First-principles data

| Crystal | Symmetry | Case | observed | Method | Remark | Result |
|---|---|---|---|---|---|---|
| cadmium zinc selenide (CdZn2Se3) | Imm2 | - | - | DFT-PBEsol | doubtful | static dielectric constant 10.8 |
| InGaSSe | P3m1 | -0.75% biaxial strain in the (0001) plane | - | DFT (LDA) | - | energy relative to the unstrained structure 0.888 meV per atom; mean in-plane stress (negative in compression) -0.766 GPa |
| strontium titanium aluminum oxide (Sr2TiAlO6) | Fm-3m | - | - | DFT (r2SCAN) | - | ΔE_f -3.17 eV/atom |
| CsCdSb | P4/nmm | - | - | hybrid DFT (HSE06) | - | near-Fermi-level density of states (DOS, window half-width ≈ 0.2 eV) 0.063 states/eV per atom |
| Ga6Se5S | P3m1 | at a pressure of 6 GPa | - | HISS | - | theoretical minimum direct energy gap 2.429 eV |
| TaAgNi2 | I4/mmm | - | - | DFT (r2SCAN) | - | crystallographic density D_x 12.36 g/cm³; mean nearest-neighbour distance 2.624 Å; unit cell dimension a 4.024 Å; c 6.739 Å; mean Ag-site bond distance (CN = 12) 2.698 Å |
| Pb5Se4Te | C2/m | -0.75% [001] uniaxial strain | - | SevenNet-0 (machine-learned potential) | - | softest optical mode frequency at q = 0 (negative if unstable) 31.77 cm-1 |
| Lu-Sc-In compound LuSc3In4 | I4/mmm | - | - | DFT (r2SCAN) | - | near-Fermi-level density of states (DOS, window half-width ≈ 0.4 eV) 0.762 states/eV per atom; maximum zone-centre phonon frequency ω_max of the modelled cell 235.5 cm-1; ΔE_mix vs. P4/mmm ScIn and P4/mmm LuIn 6.297 meV per atom |
| rubidium silver yttrium chloride (RbAg2YCl6) | R-3 | - | - | evGW@r2SCAN | - | theoretical minimum direct energy gap 6.520 eV |
| YSc2InN4 | P4/mmm | -1% biaxial strain in the (001) plane | - | SOGGA | - | theoretical VBM–CBM gap 0.43 eV |
| Ba-Ag-Sn compound BaAg2Sn | R-3m | - | - | WC | - | near-Fermi-level density of states (DOS, window half-width ≈ 0.2 eV) 0.340 states/eV per atom; ⟨v_F⟩ 6.999 10⁵ m/s |
| TaAlSeCl4 | C2 | - | - | DFT (LDA) | doubtful: the gap is so narrow that the bands may be inverted | directionally averaged hole effective mass (harmonic mean) 0.214 m_0 |
| strontium calcium arsenide (Sr7CaAs4) | R3m | - | - | PET-MAD-S 1.6 (machine-learned potential) | - | stiffness matrix element C44 13.35 GPa; Hill-averaged Poisson ratio 0.224; longitudinal sound velocity v_l (polycrystalline) 3.843 km s⁻¹; polycrystalline shear wave velocity 2.292 km s⁻¹; elastic-constant Debye temperature T_D 215.4 K |
| MgCuP | P4/nmm | - | - | hybrid DFT (HSE06) | doubtful: it includes the strain energy of another functional's geometry | ΔE_f -0.51 eV/atom |
| scandium indium aluminum nitride (Sc2InAlN4) | P3m1 | - | - | hybrid DFT (HSE06) | - | volume 13.6 A^3/atom |
| indium gallium sulfide (InGaS3) | P63/mmc | - | - | MACE-MPA-0 (machine-learned potential) | - | stiffness matrix element C44 33.15 GPa; Hill-averaged Poisson ratio 0.343; longitudinal sound velocity v_l (polycrystalline) 5.169 km s⁻¹; polycrystalline shear wave velocity 2.527 km s⁻¹; elastic-constant Debye temperature T_D 303.9 K |
| Ti-Nb-Ru-Al compound Ti2NbRuAl4 | Pmmm | - | - | SevenNet-0 (machine-learned potential) | doubtful: it relaxed to a cell whose proportions differ from the given one's by over 8% | bulk modulus B 144 GPa |
| magnesium tin selenide (MgSnSe2) | P-3m1 | using the MgGeSe2 cell parameters | - | N12-SX | - | theoretical VBM–CBM gap 0.35 eV |
| Ga5P4As | I-4m2 | using the Al5P4As cell parameters | unstrained Ga5P4As (alloy, F-43m): band gap = 2.2 eV (300 K) | DFT (LDA) | - | theoretical VBM–CBM gap 1.19 eV |
| barium metaniobate | C2/m | -2.4% [001] uniaxial strain | unstrained BaNb2O6 (P21/c): volume = 13.86 Å³/atom (diffraction) | optB88-vdW | - | volume 15.6 A^3/atom |
| NaTe | C2/m | - | - | DFT-PBEsol | - | theoretical VBM–CBM gap 0.15 eV |
| Hf-V-W compound HfV4W | F-43m | - | - | HSE03 | - | theoretical VBM–CBM gap 0.00 eV |
| KPF6 | R-3 | - | KPF6 (Pa-3): volume = 14.32 Å³/atom (diffraction) | LAK | - | volume 12.1 A^3/atom |
| Cu-Ag compound CuAg3 | P-6m2 | - | - | DFT (LDA) | without LO-TO splitting | highest optical phonon frequency at Γ 237 cm-1 |